First-principles data

tetragonal rutile tin dioxide / LAK / volume per atom 12.2 Å^3/atom [lab value: volume = 11.92 Å³/atom (diffraction)]
TiMoRu₃Co₃ (P4mm, no. 99) / PBEsol / volume per atom 12.5 Å^3/atom
rock-salt chromium monocarbide, +1.6% biaxial strain in the (110) plane / PBEsol / volume per atom 8.4 Å^3/atom
Ta₄FeCo (I422, no. 97) / PET-OMat-S (machine-learned potential) / volume per atom 15.7 Å^3/atom
CaC2N2Se2 (C2/c) / PET-OMat-S (machine-learned potential) / volume per atom 19.6 Å^3/atom
Sr₄TeSI₂ (P2/m, no. 10) / PET-OMat-S (machine-learned potential) / volume per atom 35.4 Å^3/atom
Ti₃Pd (Pm3̄n, no. 223) / PBEsol / volume per atom 15.6 Å^3/atom
ZrPdNiSn (F-43m) / mBEEF / volume per atom 16.5 Å^3/atom
CsLi2As (R-3m) / PBEsol / volume per atom 26.5 Å^3/atom
RhTeS2 (C2/m), +0.8% biaxial strain in the (001) plane / PET-OMat-S (machine-learned potential) / volume per atom 21.7 Å^3/atom
V₃Mo₂ (R3̄m, no. 166) / HSE06 / volume per atom 13.9 Å^3/atom
L12 PdCu₃ (Pm3̄m, no. 221), at 1.5 GPa / r2SCAN-L / volume per atom 12.6 Å^3/atom [lab value: PdCu3 (Pm-3m) at ambient pressure: volume = 12.56 Å³/atom (diffraction)]